[DFT-HSE06] albite NaAlSi3O8: calculated bandgap = 6.87 eV
[DFT-r2SCAN] Ti2WMo3Re4 (space group R-3m): calculated bandgap = 0.00 eV
[HSE06, of the electrons alone, at long wavelengths] Rb2KBiF6 (space group C2/m): birefringence = 0.008, refractive index n = 1.443
[r2SCAN+rVV10] Ba3Ag2Te4 (space group Cm) (remark: or more): m_h* along the heaviest direction = 50 m₀
[r2SCAN+rVV10 with independent particles and HSE06's gap, where absorption reaches 1 per μm] CrVO4-type TiPO4 (space group Cmcm) (remark: by direct transitions alone, 0.17 eV above the indirect gap): optical absorption edge taken at α = 1 μm⁻¹ = 3.34 eV
[r2SCAN+rVV10] RbYHgS3 (space group P21/m): decomposition energy (negative if stable) = 92 meV per atom
[DFT-HSE06] TaO2F (space group P4/mmm): average volume per atom = 15.1 A^3/atom
[DFT-r2SCAN] NbBeH (space group Cmcm): total magnetic moment per atom = 0.00 μB per atom
[DFT-r2SCAN] KLiS (space group P4/nmm): theoretical density = 2.01 g/cc, decomposition energy (negative if stable) = -41 meV per atom, atomisation energy per atom = 3.22 eV atom⁻¹
[DFT-r2SCAN] HfZr4C5 (space group I4/m): calculated bandgap = 0.00 eV
[DFT (LDA)] Bi2Te (space group P-3m1): ΔH_f = -0.12 eV atom⁻¹
[r2SCAN+rVV10] Zn2P2Se6 (space group P-31m): average volume per atom = 22.9 A^3/atom
[DFT-PBEsol] half-Heusler MgNiSb (space group F-43m): ρ(300 K) for 8 nm × 8 nm wire = 18.7 micro-ohm cm
[DFT-r2SCAN] KAcSn2O6 (space group Cm): theoretical density = 7.34 g/cc, decomposition energy (negative if stable) = -4 meV per atom, atomisation energy per atom = 5.15 eV atom⁻¹
[DFT-r2SCAN] Li2PbGeS4 (space group P4_122): theoretical density = 4.54 g/cc, decomposition energy (negative if stable) = 181 meV per atom, atomisation energy per atom = 3.48 eV atom⁻¹ [measured: Li2PbGeS4 (tetragonal, I-42m): density 4.244 g/cm³ (173 K, calculated from X-ray cell)]
[DFT-HSE06] RbNa2Nb3O9 (space group P6mm): calculated minimum direct energy gap = 4.89 eV
[DFT-r2SCAN] AgZn2InS4 (space group Pmn21): ΔH_f = -0.77 eV atom⁻¹
[PBEsol, with HSE06's band energies] RbInO2 (space group P6_3/mmc), carriers: electrons: electron mobility along the highest-mobility axis (full matrix elements) = 180 cm²/Vs, electron mobility perpendicular to the c axis in a tetragonal, trigonal or hexagonal crystal = 180 cm²/Vs, μ_n (∥ c) = 120 cm²/Vs, μ(m*_DOS/m_0)^(3/2) for electrons = 27 cm²/Vs, electron transport lifetime τ_tr = 29 fs, magnitude of the Seebeck coefficient at an electron concentration of 10¹⁸ cm⁻³ in that model = 290 μV K⁻¹
[G0W0 with spin-orbit coupling] K5BiWO4 (space group R-3m): calculated bandgap = 1.42 eV
[DFT-HSE06] NaPbSb (space group P6_3mc): calculated bandgap = 0.14 eV
[DFT-r2SCAN] YTaB4 (space group P6/mmm): total magnetic moment per atom = 0.00 μB per atom
[DD-r2SCANH with spin-orbit coupling] rhombohedral ZnIn2S4 (space group R3m): calculated bandgap = 1.35 eV [measured: band gap 2.99 eV (single crystal, 91 K, optical absorption)]
[DFT-r2SCAN] VP (space group P-6m2): theoretical density = 5.13 g/cc, decomposition energy (negative if stable) = 58 meV per atom, atomisation energy per atom = 4.89 eV atom⁻¹, D(E_F) = 0.28 per eV per atom [measured: VP (P63/mmc): density 5 g/cm³ (X-ray)]
[r2SCAN+rVV10] RbAuI2 (space group C2/m): pressure coefficient of the mean refractive index = 130.45 10⁻³ per GPa, max. stress optical coefficient (SOC) = 104.2 per TPa, highest value of the Brillouin figure n⁷p²/(ρv) = 1535.9 10⁻⁹ m² s/kg
[DFT-PBEsol] PaRhPd2 (space group P4/mmm): theoretical density = 13.66 g/cc, D(E_F) = 0.25 per eV per atom
[r2SCAN+rVV10] NiTa2Se5 (space group Cmcm), wavelength: 633, thickness: 10: reflectance at 633 nm = 38 %, plasmonic FOM (−Re ε/Im ε) at 633 nm = 0.00, L* = 68, redness (a*) = 0.00, b* (yellowness/blueness) = 4, C* = 4
[r2SCAN+rVV10] BaTl3 (space group P6_3/mmc): ΔH_f = -0.40 eV atom⁻¹
[Boltzmann equation in PET-MAD, on a structure that the potential relaxed and DFT didn't] RbYBeF6 (space group P2_1/m), temperature: 300: direction-averaged lattice thermal conductivity at 300 K from the phonon BTE with a machine-learning interatomic potential = 2.18 W/(m·K), largest principal value of the lattice thermal conductivity tensor at 300 K (machine learning interatomic potential, phonon BTE) = 2.86 W/(m·K), min. principal κ_L (300 K, BTE, MLIP) = 1.80 W/(m·K), ratio of maximum to minimum directional lattice thermal conductivity at 300 K from the Boltzmann transport equation with a machine learning interatomic potential = 1.59, directionally averaged lattice thermal conductivity κ_L of the isotopically pure crystal at 300 K from the phonon BTE with an ML potential = 2.18 W/(m·K), mean relative phonon linewidth at 300 K (BTE, machine-learning potential) = 3.6 %
[r2SCAN+rVV10 with independent particles and HSE06's gap] Si3Cl4F4 (space group P1): IPA optical dielectric constant = 2.86, Abbe value = 8.1, spread of the absorption onset energy E_onset between polarisations = 2.46 eV, maximum theoretical power conversion efficiency (PCE) of a solar absorber layer 500 nm thick = 5.6 %, α(589 nm) = 0.00 per μm
[DFT-PBEsol] cuprostibite (Cu2Sb): ρ(300 K) for 8 nm × 8 nm wire = 21.1 micro-ohm cm
[DFT-r2SCAN] CaRu2As2 (space group I4/mmm): plasma energy ħω_p (r2SCAN) = 3.82 eV, electrical resistivity of a square nanowire 8 nm wide at 300 K (r2SCAN) = 31.6 micro-ohm cm, Ziman resistivity ρ_e-ph at T = 77 K (r²SCAN) = 3.82 micro-ohm cm, phonon-limited (1/ρ)(dρ/dT) at T = 300 K from r2SCAN = 0.36 % per K, Drude relaxation time at 300 K = 15.0 fs, ρ_max/ρ_min over crystal directions in r2SCAN = 1.76
[r2SCAN+rVV10] Cs2TlBiF6 (space group R-3): total magnetic moment per atom = 0.00 μB per atom